DFT results

compound, symmetry, system, theory, mean atomic volume [A^3/atom], experiment
fluorite-type CoSi2, Fm-3m, -3% biaxial strain in the (001) plane, DFT-r2SCAN, 12, unstrained CoSi2 (Fm-3m): volume = 12.87 Å³/atom (diffraction)
L21 Co2NiGe, -, -, MACE-MPA-0 (machine-learned potential), 11, -
MgZnNI, R3m, at 4 GPa, PBE+D3(BJ), 16, -
TaWS3Se, P3m1, -, optB88-vdW, 20, -